Formula & Symmetry & System & Method & Calculated band gap [eV] & experiment \\
\hline
antifluorite dirubidium oxide & - & at 2 GPa & GW (G₀W₀@HSE06) & 3.50 & - \\
Pd$_5$Ag$_2$As & I4/mmm & (110)-plane biaxial strain: -2.25% & r2SCAN-L & 0.00 & - \\
C$_{10}$H$_7$I$_2$NO$_3$S & P-1 & - & HSE06+D3 & 3.39 & - \\
BaPtSi$_3$ & I4mm & - & HSE06 & 0.00 & band gap = 0 eV (a metal, no gap) \\
BaS (barium monosulfide) & P6$_3$/mmc & - & SCAN0 & 3.71 & BaS (Fm-3m): band gap = 4.0 eV \\
NaAlSe$_2$ & I4/mcm & - & HSE06 & 3.33 & - \\
Hf$_2$ZnAl & P4/mmm & - & HISS+SOC & 0.00 & - \\
chalcopyrite zinc tin diarsenide & - & ε = +2.4% along [110], all other strain components zero & HSE06 & 0.52 & unstrained ZnSnAs2 (I-42d): band gap = 0.73 eV \\